First-principles data

When WS2 (P-6m2) is measured, the optical gap is 2.0 eV (film, 1 layer, photoluminescence). According to HSEsol, tungsten sulfide (WS2) (P-6m2) (at a pressure of 3 GPa) has a computed band gap of 1.7 eV.

According to MGGAC, BaAgPTe4 (I-4) has a computed smallest direct gap of 1.430 eV.

At the RS-DDH level, Rb3CrO8 (I-42m) shows a computed band gap of 5.4 eV.

According to PBEsol+SOC, tantalum germanide (Ta2Ge) (I4/mmm) (in the Ta2Sn lattice) has a density of states within about 0.2 eV of the Fermi level of 0.491 states/eV per atom and a mean Fermi velocity of 4.730 10⁵ m/s.

At the vdW-DF-C09 level, Sn3PtS7Te (R3m) (remark: doubtful: it includes the strain energy of another functional's geometry) shows a formation energy of -0.5 eV/atom.

According to HSE, lanthanum yttrium oxide (La2YO2) (I4/mmm) (ε_[100] = +3.6%, uniaxial) has a computed band gap of 0.0 eV.

According to HSE, a nanosheet of ordered W0.5Mo0.5O3 (remark: doubtful) has an ionization potential of 9.3 eV.

At the PBEsol+DMFT level, ordered W0.75Mo0.25Se0.5Te1.5 (P3m1) shows a largest lasting moment of a d shell in the paramagnet of 0.020 μB and a largest instantaneous moment of a d shell of 1.776 μB.

According to r²SCAN, Mn2Ni3Ge (P63/mmc) has a transverse speed of sound in a polycrystal of 3.106 km/s and an elastic Debye temperature of 444.3 K.

At the GGA-PBEsol level, gadolinium gold germanide (GdAuGe) (P63/mmc) shows a density of states within about 0.2 eV of the Fermi level of 0.358 states/eV per atom, a spin polarisation near the Fermi level of 43.01 % and a largest spin moment on one atom of 6.780 μB.

At the MS0 level, Mg5HgS4Te2 (P3m1) shows a formation energy of -1.1 eV/atom.

As measured, SiSe2 (phase not stated) has a band gap of 2.4 eV. According to N12-SX, SiSe2 (P-3m1) has a computed band gap of 1.2 eV.